Simulation summary

r²SCAN gives NiAs2O6 (P-31m) a largest atomic moment of 1.71 μB, a magnetisation of 0.00 T and a lead of parallel spins over the best other order of -11 meV per magnetic atom. As measured, it has an ordered moment of 2.11 μB (for Ni, neutron powder diffraction).
r2SCAN+rVV10 gives MnSbSe2Cl (C2/m) a largest atomic moment of 4.41 μB, a magnetisation of 0.00 T and a lead of parallel spins over the best other order of -24 meV per magnetic atom.
r²SCAN predicts that PdPt (P6_3/mmc) has a largest atomic moment of 0.41 μB, a magnetisation of 0.27 T, a size of the spin polarisation at Fermi level of 26 % and a lead of parallel spins over the best other order of 3 meV per magnetic atom.
r²SCAN gives Ba2FeIO6 (Cm) a largest atomic moment of 3.58 μB, a magnetisation of 0.00 T and a lead of parallel spins over the best other order of -99.7 meV per magnetic atom.
r2SCAN+rVV10 predicts that TlCrSe2 (R-3m) has a largest atomic moment of 2.99 μB, a magnetisation of 0.38 T, a size of the spin polarisation at Fermi level of 78 % and a lead of parallel spins over the best other order of 6 meV per magnetic atom.
r²SCAN gives Eu2OsRh4B4 (Fmmm) a largest atomic moment of 6.63 μB, a magnetisation of 0.99 T, a size of the spin polarisation at Fermi level of 59 % and a lead of parallel spins over the best other order of 15 meV per magnetic atom.
r²SCAN predicts that Mo2MnB4 (Immm) has a largest atomic moment of 3.22 μB, a magnetisation of 0.00 T, a size of the spin polarisation at Fermi level of 0.0 % and a lead of parallel spins over the best other order of -99 meV per magnetic atom.